compound, space group, system, functional, remark, result, experimental value
ordered GaP0.8Sb0.2, Cm, -, HSE06, doubtful, direction-averaged hole mass mh (harmonic mean) 0.219 m_e, -
Bi2Au3La3SbH3, R3, -, HSE06, -, ρ_calc 9.928 g/cc; average nearest-neighbor distance ⟨dNN⟩ 2.221 Å; cell parameter a 8.000 Å; lattice parameter c 14.04 Å; avg. NN distance at the Bi site (3 neighbors) 2.850 Å, -
beta-cristobalite-type germanium dioxide, I-42d, +2.4% axial strain in the [001] direction, r2SCAN-L, -, mean atomic volume 15.8 Å3/atom, unstrained GeO2 (P42/mnm): volume = 9.20 Å³/atom (diffraction)
cobalt magnesium antimonide CoMgSb, F-43m, -, MS2, -, enthalpy of formation -0.15 eV per atom, -
MoP, P-6m2, +2.4% uniaxial strain along [1-100], r²SCAN, -, cell parameter a 3.290 Å; lattice parameter c 3.163 Å; ρ_calc 7.217 g/cc; average nearest-neighbor distance ⟨dNN⟩ 2.456 Å; shortest P–neighbor distance in the first coordination shell 2.456 Å; first-shell P bond distance (max.) 2.471 Å, "unstrained MoP (P-6m2): density = 7.2 g/cm³ (X-ray); unstrained MoP (WC type, hexagonal, P-6m2): a = 3.23, c = 3.207 Å"
ZrTiTe4, P2/m, -, LDA (VWN), doubtful, D(E) averaged from about 0.2 eV below to about 0.2 eV above EF 0.377 states/eV per atom, -
Li2PbBr4, C2/m, -, HSE06, -, computed Eg^dir 4.311 eV, -
gray arsenic, R-3m, -, rVV10, -, D(E) averaged from about 0.2 eV below to about 0.2 eV above EF 0.108 states/eV per atom, -